DFT results

Within PBE0@PBE, trigonal AlIn2As3 in #156 is found to have a calculated minimum direct energy gap of 1.503 eV. Within PET-OMat-S (machine-learned potential), hcp Y in P63/mmc (-1.2% biaxial strain in the (0001) plane) is found to have a minimum optical phonon frequency ω_min at the Γ point (imaginary modes negative) of 74.67 cm-1. Within MACE-MPA-0 (machine-learned potential), tetragonal GaInSe3 in #140 (remark: doubtful: it relaxed to a cell whose proportions differ from the given one's by over 8%; without LO-TO splitting) is found to have a highest-frequency Γ mode without LO–TO splitting of 199 cm-1. monoclinic PtHf4Si3 in #6 (ε_biax = +4.5% in the (001) plane) was studied in PBEsol, where its density of electronic states g(E) within roughly 0.2 eV on either side of the Fermi level equals 0.622 states/eV per atom. Within BLYP, BaCdF2Cl2 in R-3m is found to have a mean atomic volume of 27.1 Å^3/atom. SrIn2Ag in P4/mmm (+3% uniaxial strain along [100]) was studied in WC, where its density of electronic states g(E) within roughly 0.2 eV on either side of the Fermi level equals 0.385 states/eV per atom and its Fermi velocity averaged over the Fermi surface equals 6.399 10⁵ m/s. Within PET-OMAD-S+D3(BJ) (machine-learned potential), trigonal Ga4TeSe3 in #164 (P-3m1 chemical order, 17% hetero-pairs) is found to have an E_form of -0.43 eV per atom. monoclinic Sn3Zr2Se10 in #12 (+3% equibiaxial strain in (100), other strain components zero) was studied in LDA, where its density of electronic states g(E) within roughly 0.4 eV on either side of the Fermi level equals 0.292 states/eV per atom. Within PBE, trigonal GaAlN2 in #156 is found to have a lattice parameter a of 3.172 Å, a lattice parameter c of 5.143 Å, a mass per unit volume of 4.621 g/cm³, a mean distance to the closest neighbouring atom of 1.922 Å, a minimum first-shell distance around N of 1.909 Å and a longest center-to-vertex distance in the N coordination polyhedron of 1.983 Å. Within PBE+D4, InAl2Sb2As in P3m1 is found to have an E_form of -0.15 eV per atom. WMoO4 in P-6m2 (-0.5% uniaxial strain along [1-100]) was studied in HSE06, where its calculated energy gap equals 1.01 eV. cubic TaNaO3 was studied in r²SCAN, where its calculated energy gap equals 2.81 eV. Measurements on TaNaO3 (orthorhombic, Pnma) find a band gap of 4.1 eV (direct). Within WC, cubic FePb2TeO6 in #225 is found to have a calculated energy gap of 0.00 eV. CuAlCr4S8 in F-43m (-1% biaxial strain in the (111) plane) was studied in PBEsol, where its largest local magnetic moment (spin contribution) equals 2.833 Bohr magnetons, its energy difference ΔE with respect to the unstrained lattice equals 2.065 meV atom⁻¹ and its direction-averaged in-plane stress σip (positive for tension) equals -1.813 GPa. Measurements on unstrained CuAlCr4S8 (F-43m) find an ordered moment of 2.2 μB (for Cr, 2 K, powder neutron diffraction). orthorhombic PtNa2O3 in #70 (ε_biax = -3% in the (001) plane) was studied in WC, where its hole conductivity effective mass (directional harmonic mean) equals 1.934 m₀. Ga7BP8 in Pm was studied in PET-OMAD-S (machine-learned potential), where its E_form equals -0.35 eV per atom. Within SevenNet-0 (machine-learned potential), orthorhombic Cu3Co5 in #42 is found to have a Voigt–Reuss–Hill shear modulus of 49.39 GPa and an aggregate Young's modulus Y (VRH) of 133.5 GPa. Within PBE, L10 GaTi (+1.2% strain applied along the [001] axis) is found to have an average Poisson strain of -0.396 %. orthorhombic Ni4Co2FeMn in #25 was studied in PBE, where its lattice parameter a equals 3.553 Å, its b lattice parameter equals 3.565 Å, its lattice parameter c equals 7.103 Å, its mass per unit volume equals 8.555 g/cm³, its mean distance to the closest neighbouring atom equals 2.490 Å and its minimum first-shell distance around Fe equals 2.469 Å. Within SevenNet-0 (machine-learned potential), rhombohedral AlInMgO4 in #160 is found to have a bulk modulus B of 153 GPa. h-BN (ε_biax = +0.75% in the (0001) plane) was studied in LDA, where its energy difference ΔE with respect to the unstrained lattice equals 2.893 meV atom⁻¹ and its direction-averaged in-plane stress σip (positive for tension) equals 8.411 GPa. cubic Al4CuCdO8 in #216 was studied in PBE (remark: doubtful), where its density of electronic states g(E) within roughly 0.4 eV on either side of the Fermi level equals 0.244 states/eV per atom and its spin polarization around the Fermi energy equals -76.76 %. orthorhombic AlCd2AgS4 in #31 (ε_biax = +3% in the (001) plane) was studied in MACE-MPA-0 (machine-learned potential), where its energy difference ΔE with respect to the unstrained lattice equals 11.68 meV atom⁻¹ and its direction-averaged in-plane stress σip (positive for tension) equals 2.508 GPa. Within SevenNet-0+D3(BJ) (machine-learned potential), trigonal TiZrS4 in #164 (+3% equibiaxial strain in (0001), other strain components zero) is found to have an energy difference ΔE with respect to the unstrained lattice of 17.54 meV atom⁻¹ and a direction-averaged in-plane stress σip (positive for tension) of 4.466 GPa. Within PET-OMAD-S+D3(BJ) (machine-learned potential), 2H-SnS2 (+3% equibiaxial strain in (0001), other strain components zero) (remark: without LO-TO splitting) is found to have a highest-frequency Γ mode without LO–TO splitting of 314 cm-1. In experiments on unstrained SnS2 (P-3m1), the highest zone-centre phonon is 339 cm⁻¹ (single crystal, room-temperature far-infrared reflectivity). Within r²SCAN+rVV10, rhombohedral GaPt8Sc2Sb in #160 is found to have a density of electronic states g(E) within roughly 0.4 eV on either side of the Fermi level of 0.419 states/eV per atom. cubic NbAg3S4 in #215 was studied in MACE-MPA-0 (machine-learned potential), where its Voigt–Reuss–Hill shear modulus equals 10.92 GPa, its aggregate Young's modulus Y (VRH) equals 28.15 GPa, its c11 equals 47.19 GPa, its c12 equals 9.67 GPa, its c44 equals 7.48 GPa and its Poisson's ratio from the Hill-averaged bulk and shear moduli equals 0.288. tetragonal CuW in #123 was studied in PBE, where its density of electronic states g(E) within roughly 0.2 eV on either side of the Fermi level equals 0.800 states/eV per atom and its Fermi velocity averaged over the Fermi surface equals 4.863 10⁵ m/s. monoclinic NiFe4 in #12 (ε_biax = +1.5% in the (100) plane) was studied in PBE, where its density of states at the Fermi level equals 0.781 states/eV per atom, its spin polarization around the Fermi energy equals -54.42 %, its largest local magnetic moment (spin contribution) equals 2.608 Bohr magnetons, its energy difference ΔE with respect to the unstrained lattice equals 1.972 meV atom⁻¹ and its direction-averaged in-plane stress σip (positive for tension) equals 1.963 GPa. orthorhombic PdBa2H6 in #64 was studied in PBEsol (remark: doubtful), where its hole conductivity effective mass (directional harmonic mean) equals 0.506 m₀. orthorhombic SnSiO4 in #65 (at the lattice parameters of GeSiO4) was studied in GLLB-SC, where its hole conductivity effective mass (directional harmonic mean) equals 1.466 m₀. Within r²SCAN, an ultrathin sheet of Al4TeSeS2 is found to have an electron effective mass of 0.44 m₀.